Formula & Symmetry & System & Method & Result & measured \\
\hline
trigonal GST-124 & - & neutral Ge vacancy, 28-site supercell & optB88-vdW & electronic DOS in a window of about ±0.4 eV centered on the Fermi energy 0.463 states/eV per atom & - \\
rhombohedral InCdScO4 & R3m & - & LDA & unit-cell edge length a 3.415 Å; cell length c 27.45 Å & - \\
monoclinic ZrHf2S6 & C2/m & 2D form, 2-layer-thick film & GGA-PBE & theoretical minimum direct band gap 1.226 eV & - \\
monoclinic GaAl3O6 & Cm & Ge substitutional on Ga, 1 in every 4 substituted & LDA & theoretical largest energy gap near the Fermi level 2.369 eV; theoretical occupied-unoccupied gap 0.000 eV & GaAl3O6 (alloy, R-3c): band gap 7.88 eV (film, XPS energy-loss onset) \\